Experimentally, La2NiO4 (Cmce) at ambient pressure has a volume of 13.46 Å³/atom (diffraction). According to MACE-MPA-0 (machine-learned potential), La2NiO4 (space group Cmce) (at 5 GPa) (remark: doubtful: it relaxed to a cell whose proportions differ from the given one's by over 8%) has a V/N of 13.3 Å³/atom.

When Sr2Ta2O7 (Cmc21) is measured, the volume is 13.84 Å³/atom (diffraction). According to DFT (PBEsol), Sr$_2$Ta$_2$O$_7$ (space group C2/m) has a V/N of 17.7 Å³/atom.

According to PET-OMAD-S (machine-learned potential), BePb$_4$S$_3$Se$_2$ (space group I4/mmm) has a V/N of 25.3 Å³/atom.

According to DFT (PBEsol), Pd$_6$Cu$_2$Zn (space group Fmmm) has a V/N of 13.7 Å³/atom.

According to PET-OMat-S (machine-learned potential), BaYCu2Ga2 (space group P-3m1) (-1.2% uniaxial strain along [1-100]) has a V/N of 23.0 Å³/atom.

According to EAM (force field), Ni$_3$AgCu$_2$Al$_2$ (space group Pmmm) has a V/N of 13.7 Å³/atom.

According to DFT (PBEsol), AlCoAg$_{14}$ (space group Cmmm) has a V/N of 16.2 Å³/atom.

According to r2SCAN meta-GGA, Co4Pt5In (space group P4/mmm) has a V/N of 14.2 Å³/atom.

According to r2SCAN meta-GGA, Sc$_4$RhCo$_2$Hg (space group R$\bar{3}$m) (remark: doubtful) has a V/N of 17.6 Å³/atom.

In experiments on unstrained C6H6BFO2 (P21/c), the volume is 9.74 Å³/atom (100 K, diffraction). According to HSE06+D3, C6H6BFO2 (space group P21/c) (-1% biaxial strain in the (010) plane) has a V/N of 9.4 Å³/atom.

According to rVV10, C$_4$H$_4$Cl$_2$ (space group P$\bar{1}$) has a V/N of 12.9 Å³/atom.

In experiments on Pu2O2S (P-3m1), the volume is 18.13 Å³/atom (diffraction). According to MACE-MPA-0 (machine-learned potential), Pu$_2$O$_2$S (space group P$\bar{3}$m1) has a V/N of 17.4 Å³/atom.